Simulation summary

formula; symmetry; system; expt.; theory; remark; V/N [Å³/atom]
Cu1 In5 S4 Se4; No. 35; -; -; DFT (PBE); -; 27.5
Al3 C5 Ta3; No. 194; at 15 GPa; -; MACE-MPA-0 (machine-learned potential); -; 10.7
AgBF4; Cmcm; -; AgBF4 (Pnma): volume 12.09 Å³/atom (diffraction); DFT (PBEsol); -; 13.5
Pb5 Se2 Te3; No. 12; +0.5% (001) biaxial strain; -; DFT (LDA); -; 30.3
Cd2Zn2S3Se; P3m1; -3% biaxial strain in the (0001) plane; -; PET-OMAD-S (machine-learned potential); -; 21.8
Hg1 S2 Zn1; No. 156; at 4 GPa; -; Stillinger-Weber (force field); -; 21.4
RbO4Cl; F-43m; -1.2% biaxial strain in the (001) plane; unstrained RbO4Cl (F-43m): volume 18.65 Å³/atom (diffraction); DFT (PBE); -; 19.7
Co6 Mo1 Ta1; No. 123; -; -; MACE-MPA-0 (machine-learned potential); -; 11.9
24R-silicon carbide; No. 160; +2.4% (10-10) biaxial strain; unstrained SiC (24-layer polytype, R3m): volume 10.37 Å³/atom (diffraction); MEAM (force field); -; 10.7
Ba1 Si4 Sr1; No. 119; -0.75% (001) biaxial strain; -; PET-OMAD-S (machine-learned potential); -; 23.1
magnesium sulfide; No. 216; uniaxially strained by +0.75% along [111]; unstrained MgS (Fm-3m): volume 17.61 Å³/atom (diffraction); PBE+D3(BJ); -; 22.3
sulfur; No. 152; -; S (Fddd): volume 26.15 Å³/atom (293 K, diffraction); DFT (PBEsol); doubtful; 24.8
C1 N1 Ti2; No. 123; -; -; MACE-MPA-0 (machine-learned potential); -; 9.8
Ge1 Si2 Sn1; No. 156; uniaxially strained by -0.75% along [1-100]; -; DFT (PBEsol); -; 23.8
Cd1 La2 O6 Sn1; No. 123; -; -; MACE-MPA-0 (machine-learned potential); -; 14.5
Cd1 Fe1 Se1 Te1; No. 160; -; -; PET-OMat-S (machine-learned potential); not the ground state; 29.0
C3 Ge1 Si4; No. 186; -; -; rev-vdW-DF2; -; 13.1
Br1 Fe2 P1; No. 160; -; -; SevenNet-l3i5 (machine-learned potential); -; 17.0
sodium bismuth titanate; No. 121; -; -; SevenNet-0 (machine-learned potential); -; 11.7
B1 Cr1 Fe1; No. 69; -; -; PET-OMat-S (machine-learned potential); -; 9.1
rocksalt zinc oxide; No. 225; -; ZnO (P63mc): volume 11.80 Å³/atom (diffraction); PBEsol+U; -; 9.7
Fe7 Pd6 Pt1; No. 123; -; -; EAM (force field); -; 13.3
anti-CdI2-type silver oxide; -; -; Ag2O (Pn-3m): volume 17.50 Å³/atom (diffraction); PBE+D4; -; 14.1
C5 Si4 Ta1; No. 156; -; -; DFT (PBE); -; 11.4